Calculated properties

[r²SCAN] zinc-blende GaP (space group F4̄3m), crystal structure from r2SCAN with D4 dispersion (remark: of the electrons alone, at long wavelengths): refractive index = 3.05, birefringence = 0.000; vs observed: refractive index 3.31
[rev-vdW-DF2] TiCl₄ (space group P2₁/c): formation energy = -1.7 eV per atom
[PBE0] phenakite (Be₂SiO₄): calculated band gap = 8.7 eV; vs observed: band gap 8.5 eV (single crystal, 300 K, estimate from VUV reflection and luminescence excitation spectra)
[rev-vdW-DF2] USi2 (space group I41/amd): spin moment of U = 1.66 μB
[MS2] CdCl₂ (space group R3̄m): formation energy = -1.2 eV per atom; vs observed: formation enthalpy -391.5 kJ/mol (C19, 298.15 K)
[r2SCAN+D4, with HSE06's ε∞] orthorhombic YFeO₃ (space group Pnma): static dielectric constant = 28
[RPBE] post-perovskite CaPtO₃: volume = 12 Å³ per atom; vs observed: volume 11.40 Å³/atom (diffraction)
[HSEsol] CuNb₃O₈ (space group P2₁/c): calculated least direct gap = 2.05 eV; vs observed: smallest direct gap 1.45 eV (powder, optical absorption edge)